According to HSE, tetragonal InTe in I4/mcm, #140 (remark: doubtful) has a calculated maximum gap around the Fermi energy of 0.329 eV and a calculated energy of the lowest unoccupied state relative to the highest occupied state of 0.329 eV. In the lab, it shows a band gap of 0.4 eV (tetragonal TlSe-type, 77 K, scanning tunnelling spectroscopy). At the HSE06@PBE level, a neutral Ga-on-Al antisite (site 1 of 2) in GaAl5P6 in P31m (36-atom cell) shows a calculated maximum gap around the Fermi energy of 2.562 eV and a calculated energy of the lowest unoccupied state relative to the highest occupied state of 2.562 eV.